Computed values

Crystal	Space group	System	Functional	Mean atomic volume [A^3/atom]	measured
trigonal PbMgSSe	P3m1	-	PET-OMat-S (machine-learned potential)	31.4	-
orthorhombic AlBN2	Pmm2	-	rev-vdW-DF2	11.7	-
tetragonal PNbS4	I-4	-1% (001) biaxial strain	PBE	27.2	-
Ba2ZrTiO6	Fm-3m	at 5 GPa	PET-MAD-S 1.6 (machine-learned potential)	13.3	-
monoclinic ordered GeS0.25Se0.75	Pm	external pressure of 3 GPa	rev-vdW-DF2	21.1	-
orthorhombic antimony selenobromide (SbSeBr)	Pnma	-	PBE+D3(BJ)	28.2	-
TiAu2	I4/mmm	-	PBE	17.3	volume 16.74 Å³/atom (diffraction)
tetragonal In4GaNAs4	I-4m2	-	PBEsol	24.1	-
tetragonal MoSiC2	P-4m2	+3% (001) biaxial strain	PET-OMAD-S (machine-learned potential)	11.8	-
rhombohedral ordered CoGe0.25Si0.75	R3	-	GFN1-xTB (tight binding)	11.6	-
tetragonal Pb2TiSnO6	I4mm	external pressure of 6 GPa	PBE	12.9	-
orthorhombic TlInAsBr	Fmmm	-	PBE	31.5	-
hcp silver	P63/mmc	hcp (A3) input geometry	SCC-DFTB (tight binding)	19.3	volume 17.81 Å³/atom (diffraction)
W3MoO12	P4/mmm	at 6 GPa	PET-OMat-S (machine-learned potential)	13.9	-
tetragonal NaLuO2	I41/amd	-	PBE	12.9	-
BeHgS2	R3m	-	MACE-MPA-0 (machine-learned potential)	20.2	-
KBiHf2O6	Fm-3m	-	MACE-MPA-0 (machine-learned potential)	14.0	-
TiAgCoAl	Pmmm	-	PBEsol	14.1	-
HfTaSiGe	Pmm2	at 16 GPa	PBE	15.8	-
Ba2SrTi3O9	Cm	-	PBE	13.0	-
tetragonal CsInSn2O6	P4/mmm	-	SevenNet-l3i5 (machine-learned potential)	14.1	-
monoclinic ordered In0.875Al0.125N	Pm	-0.5% (001) biaxial strain	GFN1-xTB (tight binding)	16.6	-
monoclinic In4Ga2P3As3	Cm	-1.5% uniaxial deformation along [001]	MACE-MPA-0 (machine-learned potential)	26.0	-
tetragonal ZnPbO2	P4mm	external pressure of 3 GPa	PBE	15.8	-
tetragonal RbMg2AsSe	I-4m2	-	PET-OMAD-S+D3(BJ) (machine-learned potential)	30.7	-
trigonal TiZr2O6	P-3m1	-	PBE	10.6	-
MoWAl	I4mm	-	PET-OMat-S (machine-learned potential)	15.7	-
tetragonal Ni6SbS2	I4mm	-	PET-OMat-S (machine-learned potential)	13.4	-
hexagonal TiMoN2	P63/mmc	external pressure of 12 GPa	SevenNet-l3i5 (machine-learned potential)	9.6	-
β-silicon nitride	P63/m	-	r2SCAN	10.4	volume 10.39 Å³/atom (200 K, diffraction)
trigonal Pb2SnZr3O9	P-3m1	-	r2SCAN	14.5	-
monoclinic PbCdS2	Cm	external pressure of 1.5 GPa	r2SCAN+rVV10	22.9	-